Simulation summary

Cd4Mg3ZnO8 (P1); GGA-PBEsol; CBM effective mass 0.17 m_e
LaScO3 (P21/m), neutral La-on-Sc antisite, 30-atom cell; HISS; calculated largest gap near E_F 5.674 eV; calculated E_gap (HOMO-LUMO) 5.674 eV; vs experiment: undoped LaScO3 (Pnma): band gap 6.0 eV (onset of optical conductivity)
1T-PtTe2, Sn_Te, 8.33% Sn-doped; DFT-LDA; DOS near E_F (about ±0.4 eV) 0.382 states/eV per atom
ZrNbSn2Te7Se (Pm); r²SCAN+D3(BJ); mean Te–neighbor distance (3 nearest neighbors) 2.915 angstrom; mean Se–neighbor distance (3 nearest neighbors) 2.776 angstrom
FeCoNi3(001) surface (Cmcm), t_film = 5.2 Å; HISS (remark: doubtful: it includes the strain energy of another functional's geometry); surface energy γ 1.42 J m⁻²
HfZrTi2Al3 (Amm2); TM (remark: doubtful: it includes the strain energy of another functional's geometry); alloy formation enthalpy from the P6/mmm parent compounds Hf2Ti2Al3 and Zr2Ti2Al3 0.990 meV/atom
Cs2SnBr2Cl2I2 (Fmmm); M06-SX; CBM effective mass 0.40 m_e
HfN(10-10) surface (P63/mmc), t_film = 5.4 Å; GGA-PBEsol (remark: doubtful); work function φ 3.87 eV; vs experiment: HfN (Fm-3m): work function 3.7 eV
SrCaO2(110) surface (P4/mmm), t_film = 12.4 Å; GGA-PBEsol; surface energy γ 0.56 J m⁻²
LaZrN2 (R-3m), neutral N_i, simulation box of 28 atoms; r2SCAN meta-GGA; DOS near E_F (about ±0.4 eV) 0.237 states/eV per atom
Cd2BiAsO6 (Cmc21), neutral Li_i, simulation box of 40 atoms; r²SCAN+D3(BJ)-ATM; calculated largest gap near E_F 2.698 eV; calculated E_gap (HOMO-LUMO) 0.000 eV
TiPt3S8 (P-3m1), neutral Va_Ti, 48-atom supercell, referenced to the pure elements; r²SCAN+D3(BJ)-ATM; ΔE_f 8.17 eV
La3Y5ScGa6 (F222); GGA-PBEsol; volume per atom 25.8 Å³/atom
zinc-blende GaP, vanadium atom occupying a gallium lattice site, 1 out of 27; HSE06 hybrid DFT (remark: doubtful: the step to a band edge, which was taken from another method's bands, may not hold here); calculated largest gap near E_F 1.738 eV; calculated E_gap (HOMO-LUMO) 1.738 eV; vs experiment: undoped GaP (zincblende, F-43m): band gap 2.27 eV (300 K, indirect)
BaWO4 (C2/c); RS-DDH; calculated largest gap near E_F 7.667 eV; calculated E_gap (HOMO-LUMO) 7.667 eV
Tl2LiAgI2Cl2 (Pmm2); r2SCAN meta-GGA; CBM effective mass 1.20 m_e